DFT results

We ran PBE on tin antimonide (SnSb) (Pmna, orthorhombic) (biaxially strained by -1% in the (001) plane) and found that its half-trace of the in-plane stress tensor (compression negative) is -0.674 GPa. We ran MACE-MPA-0 (machine-learned potential) on L12 Fe3Ga (Pm-3m) and found that its volume is 12.3 A^3/atom. Experimentally, it has a volume of 12.67 Å³/atom (diffraction). When BiCoZr (F4̄3m, cubic) is calculated with HSE06, the theoretical minimum direct band gap is 2.428 eV. When Al₅As₃GaP₃ (P3m1, trigonal) is calculated with PBEsol, the theoretical minimum direct band gap is 1.585 eV. We ran rSCAN on LiNaNb₂O₆ (R3, rhombohedral) and found that its theoretical bandgap energy is 3.56 eV. When Cd₅HgSe₆ (P3m1, trigonal) is calculated with LAK (remark: doubtful: it includes the strain energy of another functional's geometry), the heat of formation is -0.67 eV/atom. We ran MACE-MPA-0 (machine-learned potential) on CdCl₄Mg (I4̄, tetragonal) (remark: doubtful: it relaxed to a cell whose proportions differ from the given one's by over 8%) and found that its volume is 34.7 A^3/atom. When CdHgSTe (P4̄m2, tetragonal) is calculated with PBE+D3(BJ), the GH is 10.00 GPa, the Young's modulus (Voigt–Reuss–Hill average) is 28.06 GPa, the elastic tensor component C11 is 72.22 GPa, the elastic tensor component C12 is 30.08 GPa, the elastic tensor component C13 is 42.35 GPa and the elastic tensor component C33 is 56.10 GPa. When In2GaP2Sb (P3m1) (+3% shear strain between [0001] and [11-20]) is calculated with PBEsol, the mean nearest-neighbor separation is 2.496 Å, the distance from phosphorus to the closest atom in its first coordination shell is 2.356 Å and the longest P–neighbour distance in the first coordination sphere is 2.574 Å. We ran PBEsol+U on rhombohedral BaTiO3 (R3m) (remark: doubtful) and found that its relative energy vs. the Pm3̄m polymorph is 0.02 meV per atom. We ran RPBE on BiCl₉K₃Sb (P3m1, trigonal) and found that its electron band mass is 0.94 mₑ. We ran PBE+U on Cd₉EuNi₂ (P6/mmm, hexagonal) and found that its net spin moment is 0.59 μB per atom. We ran PBE on lithium antimonate (LiSbO₃) (R3̄, rhombohedral) (biaxially strained by -1.5% in the (112̄0) plane) and found that its volume is 11.6 A^3/atom. Experimentally, unstrained LiSbO3 (Pnna) has a volume of 10.78 Å³/atom (diffraction). When Fe₅Li₃Na₂O₁₀ (P1̄, triclinic) is calculated with PBE+U, the unit-cell parameter a is 5.240 Å, the lattice parameter b is 6.202 Å and the lattice parameter c is 6.877 Å. We ran MACE-MPA-0 (machine-learned potential) on NaTl-type GaLi (remark: without LO-TO splitting) and found that its highest-frequency Γ mode without LO–TO splitting is 338 cm⁻¹. When a sheet of Bi4S3Te3 (+0.8% biaxial strain in its plane) is calculated with PBE+D3(BJ), the E_vac − E_VBM is 5.51 eV. When N₂ScY (P4/mmm, tetragonal) is calculated with LDA, the B0 is 198 GPa. When Ga₂In₃P₅ (Imm2, orthorhombic) is calculated with PBEsol, the electron band mass is 0.07 mₑ. We ran PBE on AlGa₂LuO₆ (Cm, monoclinic) (under 3 GPa) and found that its volume is 11.8 A^3/atom. We ran PBEsol on NbP (F-43m) and found that its heat of formation is -0.02 eV/atom. When CdCu₂SiTe₄ (I4̄2m, tetragonal) (under 4 GPa) is calculated with PBEsol, the volume is 25.7 A^3/atom. When AlB₇N₈ (Cm, monoclinic) (biaxially strained by +2% in the (001) plane) is calculated with CHGNet 0.3.0 (machine-learned potential), the strain energy Es is 8.905 meV per atom and the half-trace of the in-plane stress tensor (compression negative) is 10.94 GPa. We ran HSE06@PBE on cubic LaAlO3 (Pm-3m) (+1.6% uniaxial strain along [111]) and found that its theoretical bandgap energy is 5.11 eV. In experiments on unstrained LaAlO3 (R-3c), the band gap is 5.6 eV (single crystal, optical measurement). We ran r2SCAN on HgMnSSe (R3m, rhombohedral) and found that its net spin moment is 0.00 μB per atom. We ran PBE+D3(BJ) on 4H-tin disulfide (P6₃mc, hexagonal) and found that its theoretical bandgap energy is 1.08 eV. Experiment gives it a band gap of 2.22 eV (4-layer polytype, optical absorption). When AlTaO4 (P-4m2) is calculated with GW (G0W0 from PBE), the theoretical minimum direct band gap is 4.582 eV. When C₄Hf₂NbTa (C2/m, monoclinic) (sheared by +1.12% between the [010] and [100] axes) is calculated with PBE, the near-Fermi-level density of states (DOS, window half-width ≈ 0.4 eV) is 0.294 states/eV per atom, the strain energy Es is 0.978 meV per atom and the shear component of the stress tensor is 2.379 GPa. When rock-salt strontium oxide (Fm3̄m, cubic) is calculated with WC, the volume is 16.9 A^3/atom. In the lab, SrO (Fm-3m) shows a volume of 17.01 Å³/atom (diffraction). When 2H-silicon carbide (P6₃mc, hexagonal) (uniaxial strain ∥ [0001]: -1.5%) is calculated with HSE06@PBE, the theoretical minimum direct band gap is 4.970 eV. As measured, unstrained SiC (3C, F-43m) has a smallest direct gap of 6.0 eV (298 K). When Ge₃Si₇ (Imm2, orthorhombic) (biaxially strained by +3% in the (001) plane) is calculated with HSE06@PBE, the theoretical minimum direct band gap is 1.063 eV. We ran PBE on C₆HfTa₅ (P3̄m1, trigonal) and found that its D_calc is 14.02 g/cm3, its mean nearest-neighbor separation is 2.243 Å, its unit-cell parameter a is 3.183 Å, its lattice parameter c is 15.59 Å and its average of the 6 shortest interatomic distances from the Hf site is 2.298 Å. We ran r2SCAN+D4 on rock-salt rubidium chloride and found that its volume is 35.8 A^3/atom. Experimentally, RbCl (Fm-3m) has a volume of 35.60 Å³/atom (diffraction).